First-principles data

GGA-PBEsol run on PtBaP in #198, +1.5% axial strain in the [111] direction finished: lattice constant a = 6.537 Å, density = 8.641 g/cm³, mean distance to the nearest neighbour = 2.612 Å, shortest distance from P to its first shell of neighbours = 2.352 Å, longest distance from P to its first shell of neighbours = 2.364 Å, mean transverse strain = -0.448 % [observed: unstrained PtBaP (cubic LaIrSi-type, P213): a = 6.533 Å (300 K, powder X-ray diffraction)]